Task: estimate the r2SCAN+rVV10 result for Mg₃ZnSb₄ (#4).
Answer: magnetization M 0.00 μB/atom

Q: What does r2SCAN give for Ge₃As₄ (#121)?
A: The K0 is 51 GPa.

Q: What does Boltzmann equation in PET-MAD, on a structure that the potential relaxed and DFT didn't give for CuAuGa₂Te₄ (#82) (temperature: 300)?
A: The directionally averaged lattice contribution to the thermal conductivity at 300 K (MLFF + BTE) is 0.70 W/m-K, the largest eigenvalue of the κl tensor at 300 K (MLIP + BTE) is 0.74 W/m-K, the min. principal κL (300 K, BTE, MLIP) is 0.61 W/m-K, the κph anisotropy ratio (max/min, 300 K, MLFF + BTE) is 1.22, the mean lattice contribution to the thermal conductivity at 300 K with all elements monoisotopic (Boltzmann equation, machine-learnt potential) is 0.70 W/m-K and the mean ratio of phonon linewidth to phonon frequency at 300 K from the Boltzmann equation with MLIP force constants is 7.44 %.

Task: estimate the r2SCAN result for a (011̄8)-oriented surface of Na₄Cl (#166) (remark: perhaps lowered by a distortion).
Answer: surface energy per unit area 0.22 J m⁻²

Q: What does Boltzmann equation in PET-MAD, on a structure that the potential relaxed and DFT didn't give for CuScS₂ (#156) (temperature: 300)?
A: The coherence fraction κC/κL at 300 K (MLIP, BTE) is 3.22 %, the relative contribution of four-phonon processes to the scattering of heat-carrying modes at 300 K, from the Boltzmann transport equation with a machine-learned potential is 10.8 %, the phonon mean-free-path at a normalised accumulated thermal conductivity of 0.5 at 300 K (Peierls–Boltzmann equation, ML interatomic potential) is 45.9 nm, the BTE-calculated a-axis lattice thermal conductivity κL at T = 300 K using a machine learning potential (MLP) is 4.77 W/m-K, the b-axis lattice thermal conductivity at 300 K (machine-learned interatomic potential, phonon BTE) is 4.77 W/m-K and the phonon thermal conductivity along the c axis at 300 K from the BTE with an ML potential is 3.75 W/m-K.

Task: estimate the HSE06 result for In₃Se₄ (#1).
Answer: calculated band gap 1.06 eV
In the lab, In3Se4 (phase not stated) shows an optical gap of 0.55 eV (approximate, self-doped n-type).

Q: What does r2SCAN give for Pb3Re3O11 (Pn-3)?
A: The K0 is 134 GPa.

Q: What does HSE06 give for TbB₃O₆ (#29) (remark: 4f levels left out)?
A: The calculated band gap is 7.36 eV.

Q: What does Boltzmann equation in r2SCAN give for LiZrPtIn (#216) (temperature: 300)?
A: The isotropic average of the lattice thermal conductivity tensor at 300 K (Boltzmann transport, r2SCAN meta-GGA) is 8.74 W/m-K, the smallest principal value of the lattice thermal conductivity tensor at 300 K from the Boltzmann transport equation with r²SCAN is 8.74 W/m-K, the ratio of maximum to minimum directional lattice thermal conductivity at 300 K from the Boltzmann transport equation with the r2SCAN functional is 1.00, the mean relative phonon linewidth at 300 K (BTE, r2SCAN) is 0.50 % and the proportion of κL due to wave-like phonon tunnelling at 300 K (Boltzmann equation, r2SCAN) is 1.63 %.

Task: estimate the r2SCAN+rVV10 result for Ag₃Al₅Se₉ (#14).
Answer: ΔEf -0.77 eV atom⁻¹

Task: estimate the r2SCAN result for HfGeTe (#129).
Answer: mean atomic volume 23.8 Å³ per atom
When HfGeTe (P4/nmm) is measured, the volume is 21.22 Å³/atom (diffraction).

Task: estimate the r2SCAN+rVV10 result for a (010)-oriented surface of RbSbTeSe (#1).
Answer: surface energy per unit area 0.19 J m⁻²